We ran r2SCAN+rVV10 on CsTaS5 [P21] and found that its D_calc is 3.80 g/cm^3 and its cohesive energy (E_coh) is 4.36 eV/atom. When Hf2I3Br [P21/m] is calculated with r2SCAN+rVV10, the total magnetic moment per atom is 0.0 Bohr magnetons per atom. We ran DFT-r2SCAN on GdPtGa [P-62m] and found that its cell volume per atom is 20 Å³ per atom. When Gd2Ga9 [P-62m] is calculated with DFT-r2SCAN, the largest atomic magnetic moment is 7.13 μ_B, the saturation magnetization is 0.00 T, the magnitude of the spin polarisation P at the Fermi energy is 0.0 % and the min(E_non-FM) − EFM is -24.5 meV per magnetic atom. When Na6Fe4O9 [P-1] is calculated with DFT-r2SCAN, the E_f is -1.7 eV/atom. When Na2RuTaO6 [P21/m] is calculated with DFT-r2SCAN, the E_f is -2.1 eV/atom. When UCuAs2 [P4/nmm] is calculated with DFT-r2SCAN, the E_f is -0.7 eV/atom. When SrGe4O9 [P321] is calculated with DFT-HSE06, the total magnetic moment per atom is 0.0 Bohr magnetons per atom. We ran DFT-PBEsol on Ba3Au [P63/mcm] and found that its total magnetic moment per atom is 0.0 Bohr magnetons per atom. We ran a learned potential, on a structure that the potential relaxed and DFT didn't on Mn7O12 [P2/c] and found that its volume after relaxation with a machine-learning interatomic potential instead of DFT is 10.74 Å³ per atom, its formation energy from a machine-learning potential on its own relaxed structure without DFT relaxation is -1.850 eV/atom and its MLIP energy above competing phases (MLIP-relaxed structure, no DFT relaxation) is 94 meV atom⁻¹. We ran DFT-r2SCAN on Re2CuSnSb4 [I-42m] and found that its largest atomic magnetic moment is 0.30 μ_B, its saturation magnetization is 0.00 T, its magnitude of the spin polarisation P at the Fermi energy is 0.0 % and its min(E_non-FM) − EFM is -1 meV per magnetic atom. When YNi4Tl [F-43m] is calculated with DFT-r2SCAN, the cell volume per atom is 14 Å³ per atom. We ran DFT-PBE on Ba3MgS4 [I-43m] and found that its D_calc is 4.27 g/cm^3, its formation energy ΔEcp relative to the most competing phases is 166 meV atom⁻¹ and its cohesive energy (E_coh) is 4.22 eV/atom. We ran DFT-HSE06 on CsF3 [Pnnm] and found that its calculated VBM–CBM gap is 4.3 eV. When SrAgSn [P63/mmc] is calculated with DFT-r2SCAN, the total magnetic moment per atom is 0.2 Bohr magnetons per atom. We ran DFT-r2SCAN on Hf14Sn [R-3] and found that its total magnetic moment per atom is 0.0 Bohr magnetons per atom. When UCuPO [P4/nmm] is calculated with r2SCAN+rVV10, the cell volume per atom is 15 Å³ per atom. Measurements on it find a volume of 14.70 Å³/atom (153 K, diffraction). We ran HSE06+D3 on IrPSe [R3] and found that its E_f is -0.9 eV/atom. When Tm2Ti2O5Te2 [I4/mmm] is calculated with r2SCAN+rVV10, the bulk modulus is 62 GPa. When KZnP [P63/mmc] is calculated with LAK, the cell volume per atom is 25 Å³ per atom. Experiment gives KZnP (P63/mmc) a volume of 24.48 Å³/atom (diffraction). When Sr6Ni2ReO12 [P1] is calculated with r2SCAN+U, the D_calc is 5.62 g/cm^3. When Rb2NiCoCl6 [P4/mmm] is calculated with r2SCAN+U+rVV10, the total magnetic moment per atom is 0.0 Bohr magnetons per atom. When Ga2Si2O7 [C2/m] is calculated with DFT-HSE06, the calculated minimum vertical gap between the valence and conduction bands is 5.74 eV. When LuSb3F12 [Cm] (gap: HSE06, wavelength: 589, thickness: 500) is calculated with r2SCAN+D3 with independent particles and HSE06's gap, where absorption reaches 1 per μm (remark: by direct transitions alone, 0.26 eV above the indirect gap), the optical absorption edge taken at α = 1 μm⁻¹ is 6.33 eV. We ran r2SCAN+rVV10 on NiSb2 [Pa-3] and found that its cell volume per atom is 20 Å³ per atom. In the lab, NiSb2 (Pnnm) shows a volume of 19.00 Å³/atom (diffraction). When PbF4 [I41/amd] (gap: HSE06, wavelength: 589, thickness: 500) is calculated with r2SCAN+rVV10 with independent particles and HSE06's gap, at 589 nm, the index of refraction at 589 nm is 1.77 and the birefringence at 589 nm is 0.065. When RbOCN [P4mm] is calculated with DFT-r2SCAN, the D_calc is 2.77 g/cm^3 and the cohesive energy (E_coh) is 5.06 eV/atom. We ran DFT-r2SCAN on CaAgBi [P63/mmc] and found that its total magnetic moment per atom is 0.0 Bohr magnetons per atom. We ran r2SCANh on Li4ICl3 [I-42m] and found that its E_f is -1.9 eV/atom. When Ta2Os5IrB [P4/nmm] is calculated with DFT-r2SCAN, the bulk modulus is 352 GPa. When LiMg2Co5Ge2 [R-3m] is calculated with DFT-r2SCAN, the largest atomic magnetic moment is 1.17 μ_B, the saturation magnetization is 0.00 T and the magnitude of the spin polarisation P at the Fermi energy is 0.0 %. When Cs2CeI6 [Fm-3m] is calculated with r2SCAN+rVV10, the total magnetic moment per atom is 0.0 Bohr magnetons per atom.